Calculated properties

Na₂Ti₂Sb₂O (I4/mmm, tetragonal) | revPBE+D3 | v_L: 4.55 km/s | transverse sound velocity v_t: 2.40 km/s | θ_D: 291 K [observed: Debye temperature = 209 K (calorimetric, low-temperature heat capacity fit)]
columbite NiNb₂O₆, based on the r²SCAN + U crystal structure | r2SCAN0 | calculated band-gap energy: 5.4 eV [observed: band gap = 2.2 eV (columbite-type orthorhombic)]
monoclinic HfO₂ | DFT (PBEsol) | formation energy per atom: -3.6 eV per atom [observed: formation enthalpy = -1144.7 kJ/mol (monoclinic, 298 K)]
1T-CrTe₂ (P3̄m1, trigonal) | DFT (LDA) | atomic volume: 23 Å3/atom